DFT results

Pb₂FeNbO₆ (P4/mmm), +1.6% (001) biaxial strain | PBEsol (remark: doubtful) | elastic strain energy 5.123 meV per atom | half-trace of the in-plane stress tensor (compression negative) 4.483 GPa
Co₂ZrSi₆ (P3̄m1), -1% (112̄0) biaxial strain | PBEsol | N(E) within ~0.2 eV of EF 0.316 states/eV per atom | elastic strain energy 2.551 meV per atom | half-trace of the in-plane stress tensor (compression negative) -2.797 GPa
Cu₃Co (P4/mmm) | PET-OMat-S (machine-learned potential) | second-order elastic constant C11 285.6 GPa | second-order elastic constant C12 19.34 GPa | second-order elastic constant C13 137.1 GPa | second-order elastic constant C33 215.9 GPa | second-order elastic constant C44 97.04 GPa
rhombohedral Al₄C₃ (R3̄m), under uniaxial strain of +2.4% in the [11̄00] direction | PBE | c-axis lattice parameter 25.06 Å | mass density 2.891 g/cm³ | ⟨dNN⟩ 1.976 Å | minimum distance from C to its nearest neighbors 1.927 Å | longest C–X distance (X = first-shell neighbor) 2.243 Å | average transverse strain -0.508 %; vs experiment: unstrained Al4C3 (D7_1 type, R-3m): a = 3.33, c = 24.98 Å; unstrained Al4C3 (R-3m): density 2.99 g/cm³ (specific gravity)
HfNi₂Si₂ (I4/mmm), -2.4% (001) biaxial strain | PET-OMAD-S (machine-learned potential) | elastic strain energy 9.312 meV per atom | half-trace of the in-plane stress tensor (compression negative) -4.903 GPa
GeInGaSe₄ (I4̄m2) | PBEsol (remark: doubtful: it includes the strain energy of another functional's geometry) | heat of formation -0.29 eV/atom
Hf₂Ti₂CN₃ (R3̄m), lattice fixed to that of Hf₂Zr₂CN₃ | optB88-vdW | N(E) within ~0.2 eV of EF 0.366 states/eV per atom
Cu₃PAs (P6̄m2) | PBE | N(E) within ~0.2 eV of EF 0.758 states/eV per atom
ordered ZnS₀.₈Te₀.₂ (I4̄m2), +1.5% (001) biaxial strain, out-of-plane dimension fixed | PBEsol | hole eff. mass (directional harmonic avg.) 0.471 m_e | elastic strain energy 4.030 meV per atom | half-trace of the in-plane stress tensor (compression negative) 2.202 GPa
antifluorite K₂ReBr₆, +1% (111) biaxial strain | HSE06@PBE (remark: not the ground state) | maximum local spin moment 2.211 μ_B
rock-salt LaSb (Fm3̄m) | revPBE+D3(BJ)-ATM (remark: without LO-TO splitting) | highest Γ-point phonon frequency 129 cm⁻¹
TiV₂NbO₈ (Cmmm), +2.4% (100) biaxial strain | r2SCAN | calculated VBM–CBM gap 0.00 eV
Ge7Si3 (R3m) | LDA | V/N 21.1 Å³ per atom
La₂Au₂SnAs (P6̄m2), -3% (0001) biaxial strain, out-of-plane dimension fixed | PBE | N(E) within ~0.2 eV of EF 0.905 states/eV per atom | half-trace of the in-plane stress tensor (compression negative) -7.109 GPa
ZrTi3N4 (Cmmm), -0.8% biaxial strain in the (001) plane | PET-MAD-S 1.6 (machine-learned potential) | elastic strain energy 2.027 meV per atom | half-trace of the in-plane stress tensor (compression negative) -3.941 GPa
SrTiO₃ (R3m) | PBE | isotropic shear modulus μ (Hill approximation) 56.17 GPa | E_Hill 147.3 GPa | energy per atom referenced to the Pm3̄m structure -1.32 meV per atom | polycrystalline Poisson's ratio ν (Hill average) 0.311 | vL (polycrystal) 6.438 km s⁻¹; vs experiment: SrTiO3 (Pm-3m): Young's modulus 285 GPa, Poisson's ratio 0.23; SrTiO3 (perovskite, Pm-3m): longitudinal speed of sound 8.029 km/s (298 K, Hill average of single-crystal elastic constants, ultrasonic pulse); SrTiO3 (perovskite, cubic, Pm-3m): shear modulus 116.78 GPa (298 K, Hill average of single-crystal constants, ultrasonic pulse)
Tl₂AuCuO₂ (C2/m) | r2SCAN | hole eff. mass (directional harmonic avg.) 1.060 m_e | isotropic shear modulus μ (Hill approximation) 5.04 GPa | E_Hill 14.03 GPa | polycrystalline Poisson's ratio ν (Hill average) 0.392 | vL (polycrystal) 1.788 km s⁻¹
Ti (Fm3̄m), +3% (110) biaxial strain, out-of-plane dimension fixed | optB88-vdW | N(E) within ~0.2 eV of EF 1.829 states/eV per atom | Fermi-surface average of vF 3.242 10⁵ m/s | elastic strain energy 24.72 meV per atom | half-trace of the in-plane stress tensor (compression negative) 6.810 GPa
Cu₄O₃ (I4₁/amd), +3.6% (001) biaxial strain, out-of-plane dimension fixed | LDA | magnetization M 0.08 Bohr magnetons per atom
NaHSeO₄ (P2₁/c), under uniaxial strain of +1.2% in the [001] direction | r2SCAN | elastic strain energy 0.119 meV per atom | uniaxial stress (+ tensile, − compressive) 0.420 GPa
ZrTiSn2S8, sheet, +3% biaxial strain in its plane | HSE06 | calculated minimum direct band gap 1.159 eV
VPbS₂ (P6₃/mmc), -3% (112̄0) biaxial strain, out-of-plane dimension fixed | rev-vdW-DF2 (remark: doubtful) | N(E) within ~0.2 eV of EF 0.317 states/eV per atom
hexagonal diamond Si, +1% (101̄0) biaxial strain, out-of-plane dimension fixed | PBEsol (remark: doubtful: the gap is so narrow that the bands may be inverted) | hole eff. mass (directional harmonic avg.) 0.258 m_e; vs experiment: unstrained Si (phase not stated): hole mass 0.16 m_e (smallest effective mass)
TaNbN2 (P3m1), at 5 GPa | r2SCAN | change in cell volume -2.002 %
CrSe₂ (Fd3̄m) | rev-vdW-DF2 | V/N 20.3 Å³ per atom
ordered AlP₀.₅As₀.₅ (P3m1), +1% (0001) biaxial strain | PBE (remark: without LO-TO splitting) | highest Γ-point phonon frequency 400 cm⁻¹
ordered W₀.₅Mo₀.₅Se₂, two-dimensional crystal, under an in-plane biaxial strain of +1% | PBEsol | valence band maximum below the vacuum level 5.29 eV
Pb4ZnS4Se (Cm), on the lattice of Pb4CdS4Se | PBEsol | ⟨dNN⟩ 2.630 Å | avg. NN distance at the Zn site (6 neighbors) 2.779 Å
NiAs-type BeTe | PBE (remark: doubtful) | isotropic shear modulus μ (Hill approximation) 47.52 GPa | E_Hill 122.8 GPa
Mg₁₄SiBi (Amm2) | PBE | a-axis length 10.22 Å | unit-cell edge length b 6.487 Å | c-axis lattice parameter 10.97 Å | mass density 2.636 g/cm³ | ⟨dNN⟩ 3.100 Å | minimum distance from Mg to its nearest neighbors 3.023 Å
InAlPSb (Pmm2), -1% uniaxial strain along [001] | PET-OMAD-S+D3(BJ) (machine-learned potential) | V/N 26.0 Å³ per atom
Pt₂Ni₆GeSi₇ (Pm), under 5 GPa | PBE | V/N 12.9 Å³ per atom